Au2CoSn (Fm-3m) was studied in PBEsol, where its total magnetic moment per atom equals 0.36 μB per atom.
Within SevenNet-0 (machine-learned potential), ordered Cd₀.₂₅Zn₀.₇₅Te (P4̄3m, No. 215) is found to have a volume per atom of 31.1 Å^3/atom.
Within PBE, Sn₂MgCaLi₄ (R3̄m, No. 166) is found to have a volume per atom of 19.9 Å^3/atom.
When KBS2 (R-3c) at ambient pressure is measured, the volume is 24.41 Å³/atom (diffraction). Within PBEsol, KBS₂ (potassium metathioborate) (Cm, No. 8) (under 5 GPa pressure) is found to have a volume per atom of 18.9 Å^3/atom.
spinel nickel cobalt sulfide was studied in PBEsol, where its formation energy equals -0.59 eV/atom.
Within PET-OMat-S (machine-learned potential), rutile GeO2 (P42/mnm) (at 5 GPa) is found to have a softest optical mode frequency at q = 0 (negative if unstable) of 122.1 cm-1.
SnHfO₄ (R3̄m, No. 166) was studied in MACE-MPA-0 (machine-learned potential), where its volume per atom equals 11.0 Å^3/atom.
Experimentally, LiGaSe2 (Pna21) has a volume of 22.98 Å³/atom (diffraction). LiGaSe₂ (lithium gallium selenide) (Ama2, No. 40) was studied in PBE, where its volume per atom equals 24.1 Å^3/atom.